Calculations on Ruddlesden–Popper Li2SrNb2O7 (space group Cmcm) with HSE06@PBE (remark: doubtful: the cell may not be fully relaxed) yield a calculated bandgap energy of 3.73 eV. Calculations on BaHfO2S (space group P4/mmm) with PBE0 yield a calculated bandgap energy of 3.97 eV. Calculations on copper thiophosphate (space group P2_1) with PET-OMAD-S (machine-learned potential) yield a cell volume per atom of 17.3 A^3/atom. In the lab, Cu3PS4 (Pmn21) shows a volume of 17.52 Å³/atom (diffraction). With PET-OMat-S (machine-learned potential), we obtain for Hf3Nb4 (space group Fmm2) (-1.5% [010] uniaxial strain, lateral dimensions fixed) a strain energy per atom of 2.179 meV atom⁻¹ and a uniaxial tensile stress (negative in compression) of -2.365 GPa. With PW91, we obtain for Ta2ZrCN2 (space group Cm) (remark: doubtful: it includes the strain energy of another functional's geometry) a formation enthalpy of -0.96 eV per atom. With SevenNet-l3i5 (machine-learned potential), we obtain for ScZnInO4 (space group R3m) a min. optical phonon freq. at Γ (imag. as negative) of 78.64 cm-1. With r2SCAN0, we obtain for AlB3N2P2 (space group Pmm2) a calculated bandgap energy of 1.83 eV. With PET-MAD-S 1.6+D3(BJ) (machine-learned potential), we obtain for TiSn2S4Se2 (space group P-3m1) a compression modulus of 38 GPa.